Calculated properties

SrBa3Ge2S8 [Pm] | SG4 | orientationally averaged effective hole mass (harmonic average) 0.562 m_0
Zn4MgSe2Te3 [R3m] | SevenNet-l3i5 (machine-learned potential) | softest optical mode frequency at q = 0 (negative if unstable) 29.30 cm⁻¹
HfTa2Si3C6 [P3m1] | r²SCAN+D3(BJ) | enthalpy of formation -0.10 eV atom⁻¹
Ge2BO3Br [P321] | optB88-vdW | orientationally averaged effective hole mass (harmonic average) 1.208 m_0
CdPbTe2 [P3m1] | rVV10 | softest optical mode frequency at q = 0 (negative if unstable) 10.20 cm⁻¹
Ir2Si [Fm-3m] | RPA@PBEsol (remark: doubtful: it includes the strain energy of another functional's geometry) | enthalpy of formation -0.39 eV atom⁻¹
Hg2Cd3S4Se [R3m] | DFT-PBEsol | second-order elastic constant C44 13.95 GPa | Poisson's ratio from the Hill-averaged bulk and shear moduli 0.373 | longitudinal sound velocity vl (polycrystalline) 3.625 km s⁻¹ | S-wave velocity of the polycrystalline material 1.631 km s⁻¹ | ΘD (elastic) 185.8 K
Cd3Zn3SeTe5 [P3m1], at 1.5 GPa | DFT-HSE06 | volume 30.1 Å³ per atom
Pt3Sr2Ge [R-3m] | DFT-r2SCAN | second-order elastic constant C33 176.6 GPa | second-order elastic constant C44 21.40 GPa | Poisson's ratio from the Hill-averaged bulk and shear moduli 0.347 | longitudinal sound velocity vl (polycrystalline) 3.753 km s⁻¹ | S-wave velocity of the polycrystalline material 1.817 km s⁻¹ | ΘD (elastic) 224.0 K
HfZrGeN [P-6m2] | DFT-PBEsol | electron-phonon resistivity at 300 K 18.1 uOhm cm
CdGa2O4 (cadmium gallate) [P-42m], +1.2% biaxial strain in the (001) plane | DFT-PBEsol (remark: without LO-TO splitting) | highest optical phonon frequency at Γ 656 cm⁻¹
NaRb3I4 [Cmmm] | PET-OMat-S (machine-learned potential) | bulk modulus B0 10 GPa
Na2CaSnSTe3 [Cm], +2% biaxial strain in the (100) plane | DFT-r2SCAN | total (electronic + ionic) dielectric constant 7.0
chalcopyrite magnesium silicon nitride, at 10 GPa | PET-MAD-S 1.6+D3(BJ) (machine-learned potential) (remark: without LO-TO splitting) | highest optical phonon frequency at Γ 938 cm⁻¹; vs lab value: MgSiN2 (wurtzite-derived orthorhombic, Pna21) at ambient pressure: highest zone-centre phonon = 1026 cm⁻¹ (powder, Raman)
Pt3RhCu2Al6 [I4mm], -2% biaxial strain in the (001) plane | DFT-PBEsol | density of states N(E) averaged over approximately EF ± 0.4 eV 0.357 states/eV per atom | E_strained − E_unstrained 5.278 meV per atom | mean in-plane stress (negative in compression) -2.395 GPa
TiPd7 [Fm-3m] | DFT-HSE06 (remark: without LO-TO splitting) | highest optical phonon frequency at Γ 236 cm⁻¹